Simulation summary

When diamond-cubic Ge (space group Fd-3m) is calculated with PET-OMAD-S (machine-learned potential), the volume is 22.8 Å³/atom. Experimentally, Ge (Fd-3m) has a volume of 22.63 Å³/atom (298 K, diffraction).